Simulation summary

With DFT (PBEsol), we obtain for rhombohedral ordered Mg₀.₅Cd₀.₅S₀.₅Te₀.₅ [R3m, #160] a calculated energy gap of 0.7 eV.
Calculations on monoclinic LiLa₂NbO₆ [P2₁/c, #14] ((001) biaxial strain, ε = -0.5%) with DFT (r2SCAN) yield a lowest optical-branch frequency at the BZ center (negative for an imaginary mode) of 72.06 cm-1, a ⟨ε∞⟩ of 4.600 and a static refractive index n(0) averaged over directions of 2.145.
With HSE06+D3(BJ), we obtain for trigonal ordered Ga₀.₆₂₅Al₀.₃₇₅Te₀.₁₂₅Se₀.₈₇₅ [P3m1, #156] ((0001) biaxial strain, ε = -0.75%) a calculated energy gap of 0.9 eV.
With DFT (PBEsol), we obtain for trigonal CaLaCu₂As₂ [P3̄m1, #164] an incompressibility of 81 GPa.
With DFT (r2SCAN), we obtain for TaMo5 [Cmmm] (+2% biaxial strain in the (001) plane, other dimensions held) an electronic DOS in a window of about ±0.2 eV centered on the Fermi energy of 0.493 states/eV per atom, a ΔE vs. the undeformed cell of 22.78 meV per atom and an average of the two in-plane principal stresses (tension taken as positive) of 10.78 GPa.
Calculations on tetragonal Ta₂MoGa [P4/mmm, #123] with PET-MAD-S 1.6 (machine-learned potential) yield a volume per atom of 16 Å³ per atom.
Calculations on monoclinic ordered MgHf₀.₅Ti₀.₅N₂ [P2/m, #10] (+1.5% axial strain in the [001] direction) with B3PW91 yield a calculated energy gap of 2.0 eV.
Calculations on tetragonal Y₃Ru₂Au [P4/mmm, #123] (-1.5% axial strain in the [100] direction) with DFT (PBEsol) yield a calculated energy gap of 0.0 eV.
With DFT (LDA), we obtain for Zn4Si [I4/m] a calculated energy gap of 0.0 eV.
With DFT (PBEsol), we obtain for trigonal Li₃H₂F [P3̄m1, #164] a C13 of 10.91 GPa, a C33 of 116.5 GPa, a C44 of 41.16 GPa, a Poisson's ratio (Voigt–Reuss–Hill average) of 0.130, a polycrystalline P-wave velocity of 8.618 km s⁻¹ and an isotropic aggregate VS of 5.622 km s⁻¹.
Calculations on triclinic Au₂SbAsS₄ [P1, #1] ((010)-plane biaxial strain: -3%, cell clamped out of plane) with DFT (r2SCAN) yield a total (electronic + ionic) dielectric constant of 21.
Calculations on rhombohedral Ba₂AuAl₂ [R3̄m, #166] with MACE-MPA-0 (machine-learned potential) yield a modulus of rigidity (Hill average) of 6.22 GPa, a VRH Young's modulus of 16.85 GPa, a C11 of 62.89 GPa, a C12 of 23.55 GPa, a C13 of 4.47 GPa and a C33 of 19.77 GPa.
Calculations on rhombohedral ordered Sc₀.₂In₀.₆Ga₀.₂N [R3m, #160] ((0001)-plane biaxial strain: -2.25%, cell clamped out of plane) with DFT (PBEsol) (remark: without LO-TO splitting) yield a highest phonon wavenumber at q = 0 (without LO–TO splitting) of 708 cm-1.
With DFT (PBEsol), we obtain for Hf4Nb4Ni3Pd [I4mm] an incompressibility of 159 GPa.
With SevenNet-l3i5 (machine-learned potential), we obtain for orthorhombic Cu₅ZnAl₂ [Cmmm, #65] (remark: doubtful: it relaxed to a cell whose proportions differ from the given one's by over 8%) an incompressibility of 125 GPa.
Calculations on cubic LaNiSb [F4̄3m, #216] with DFT (PBEsol) yield an incompressibility of 89 GPa.
With hybrid DFT (HSE06), we obtain for cubic MgRh₂Ga [Fm3̄m, #225] an electronic DOS in a window of about ±0.2 eV centered on the Fermi energy of 0.228 states/eV per atom and a mean Fermi speed of 10.01 10⁵ m/s.
With SCAN+rVV10, we obtain for trigonal Ga₃As₂Sb [P3m1, #156] a calculated energy gap of 0.0 eV.
With PET-OMat-S (machine-learned potential), we obtain for hexagonal PdSn [P6₃/mmc, #194] a volume per atom of 21 Å³ per atom. In experiments on PdSn (Pnma), the volume is 18.74 Å³/atom (diffraction).
With hybrid DFT (HSE06), we obtain for MgZn4O5 [I-4m2] a C13 of 125.4 GPa, a C33 of 167.8 GPa, a C44 of 75.82 GPa, a Poisson's ratio (Voigt–Reuss–Hill average) of 0.350, a polycrystalline P-wave velocity of 6.307 km s⁻¹ and an isotropic aggregate VS of 3.028 km s⁻¹.
With MACE-MPA-0 (machine-learned potential), we obtain for tetragonal FeCd₂Ag [P4/mmm, #123] a volume per atom of 18 Å³ per atom.
With TASK, we obtain for KRbCdZn2Se4 [Cm] (on the lattice of KRbMgZn2Se4) a calculated energy gap of 3.2 eV.
Calculations on SrCa2LaRh [P4/mmm] (on the lattice of SrCa2LaNi) with HISS yield an electronic DOS in a window of about ±0.2 eV centered on the Fermi energy of 0.752 states/eV per atom.
Calculations on tetragonal MgY₂SiO₆ [I4/m, #87] with RPA@r²SCAN yield a ΔEf of -3.5 eV/atom.